Ga2Cu2YBa (P-3m1), +2.4% uniaxial strain along [1-100]; GGA-PBEsol; volume per atom: 22 Å^3/atom
TiSc2P3 (P-3m1); MACE-MPA-0 (machine-learned potential); elastic tensor component C44: 106.9 GPa; ν_VRH: 0.186; polycrystalline longitudinal sound velocity: 7.694 km s⁻¹; vt (polycrystal): 4.778 km s⁻¹; elastic Debye temperature θD: 605.7 K
HgPt2Ca2 (Immm); GGA-PBEsol; K0: 86 GPa
AlRuNi2C (P4/mmm); AM05; E_f: -0.2 eV atom⁻¹
NaP3O8 (C2/m), -1% uniaxial strain along [001]; QSGW; theoretical electronic band gap: 9.5 eV
ordered BCl0.5Br2.5 (Pm); GW (G0W0 from r²SCAN); theoretical electronic band gap: 7.0 eV
dicobalt arsenide (Co2As) (I4/mmm); GGA-PBEsol; G_VRH: 88.36 GPa; Young's modulus (Voigt–Reuss–Hill average): 231.9 GPa; largest normal-mode wavenumber at the simulation cell's Brillouin-zone center: 330.6 1/cm; ν_VRH: 0.312; polycrystalline longitudinal sound velocity: 6.153 km s⁻¹; vt (polycrystal): 3.215 km s⁻¹
manganese aluminum (MnAl) (P4/mmm), -1.5% uniaxial strain along [110]; WC; near-Fermi-level density of states (DOS, window half-width ≈ 0.2 eV): 0.533 states/eV per atom; ⟨vF⟩: 4.770 10⁵ m/s; spin polarization near the Fermi level: -36.77 %; max. atomic spin moment ms: 2.193 Bohr magnetons [observed: unstrained MnAl (τ, P4/mmm): ordered moment 1.94 μB (for Mn)]
Bi2Te3 (C2/m), at 1.5 GPa; rev-vdW-DF2; theoretical electronic band gap: 0.0 eV [observed: Bi2Te3 (rhombohedral, R-3m) at ambient pressure: band gap 0.14 eV (ceramic, 300 K, FTIR optical absorption)]
Ni5Pt5Co2 (C2/m); r²SCAN; net spin moment: 0.8 μ_B/atom
VTaSi6C8 (Pm), +3% uniaxial strain along [100]; optB88-vdW; near-Fermi-level density of states (DOS, window half-width ≈ 0.4 eV): 0.241 states/eV per atom; spin polarization near the Fermi level: 2.74 %; max. atomic spin moment ms: 0.546 Bohr magnetons
Pd2Ag2SbAs (P4mm), on the lattice of Rh2Pd2SbAs; vdW-DF-cx; near-Fermi-level density of states (DOS, window half-width ≈ 0.2 eV): 0.373 states/eV per atom